cubic elpasolite cesium sodium lanthanum bromide by HSE06 hybrid DFT -> calculated least direct gap 5.53 eV
ZnCoF6 in R-3 by r²SCAN+U -> calculated least direct gap 2.09 eV
TlMn2SbTe in I4mm, #107 by HSE06 hybrid DFT -> calculated least direct gap 1.70 eV, density 6.14 g/cm³
praseodymium(III) oxide in C2/c, #15 by r2SCAN meta-GGA (remark: 4f levels left out) -> calculated least direct gap 4.21 eV
Mn2NaPO in P4mm, #99 by HSE06 hybrid DFT -> calculated least direct gap 0.82 eV
Sb2Se2S in Pnma, #62 by HSE06 hybrid DFT -> calculated least direct gap 1.69 eV; vs lab value: Sb2Se2S (alloy, Pnma): band gap = 1.25 eV (nanostructure, optical absorption)
CrAlTlF7 in Pc, #7 by HSE06 hybrid DFT -> calculated least direct gap 4.44 eV
lithium oxalate in C2/m, #12 by HSE06 hybrid DFT -> calculated least direct gap 4.85 eV
LiKS2O7 in P2, #3 by HSE06 hybrid DFT -> calculated least direct gap 7.23 eV, density 2.00 g/cm³, energy above competing phases 47 meV/atom
PtRb2I2Cl4 in I4/mmm, #139 by HSE06 hybrid DFT -> calculated least direct gap 1.79 eV
MoCrO4F4 in Amm2, #38 by r²SCAN+rVV10 -> calculated least direct gap 2.64 eV
NiBa2PoO6 in Fm-3m, #225 by PBE0 -> calculated least direct gap 1.72 eV, density 7.57 g/cm³
V2La2O3S2 in I4/mmm, #139 by r2SCAN meta-GGA -> calculated least direct gap 1.02 eV
dicalcium magnesium disilicate in C2/c, #15 by HSE06 hybrid DFT -> calculated least direct gap 6.03 eV, density 2.88 g/cm³, energy above competing phases 74 meV/atom; vs lab value: Ca2MgSi2O7 (åkermanite, P-421m): density = 2.94 g/cm³
YRbCs2F6 in C2/c, #15 by HSE06 hybrid DFT -> calculated least direct gap 8.21 eV
Rb2TlTaS4 in I-42m by HSE06 hybrid DFT -> calculated least direct gap 3.60 eV
Li5SbS in R3m by HSE06 hybrid DFT -> calculated least direct gap 1.45 eV
Ag3CsO2 in P-3m1, #164 by HSE06 hybrid DFT -> calculated least direct gap 2.72 eV
TiHf2ScN5 in Cm, #8 by HSE06 hybrid DFT -> calculated least direct gap 2.22 eV
SeCl4SO3 in P-3, #147 by r²SCAN+D4 -> calculated least direct gap 2.39 eV
Mn2CaO4 in Ama2, #40 by r²SCAN+U+rVV10 -> calculated least direct gap 1.59 eV
Cs7I6 in R-3, #148 by HSE06 hybrid DFT -> calculated least direct gap 1.29 eV
AuCsCl3 in P2_1, #4, no spin by r²SCAN+rVV10 -> calculated least direct gap 1.50 eV
AgAs2O6 in C2/m, #12 by HSE06 hybrid DFT -> calculated least direct gap 2.11 eV, density 5.94 g/cm³
PbAgSF in P6_3mc, #186 by HSE06 hybrid DFT -> calculated least direct gap 1.66 eV
ilmenite-type MnNiO3 by HSE06 hybrid DFT -> calculated least direct gap 3.42 eV; vs lab value: MnNiO3 (rhombohedral, R-3): band gap = 2.2 eV (nanostructure, UV-visible absorption)
Bi2SnPbCs2 in P3m1, #156 by HSE06 hybrid DFT -> calculated least direct gap 0.44 eV, density 6.23 g/cm³
rubidium tetrachloroaurate in I4/mcm, #140 by HSE06 hybrid DFT -> calculated least direct gap 2.92 eV
TlRbSe2 in I4/mcm, #140 by HSEsol -> calculated least direct gap 1.99 eV, calculated band gap with spin-orbit coupling 1.83 eV, density 6.13 g/cm³, energy above competing phases 5 meV/atom
CrSeBr in I41md by GGA-PBE -> calculated least direct gap 0.97 eV
V2Mg3O5 in P2_1/m, #11 by r2SCAN meta-GGA -> calculated least direct gap 1.80 eV
vacancy-ordered double perovskite Rb2SnBr6 in Fm-3m by HSE06 hybrid DFT -> calculated least direct gap 2.08 eV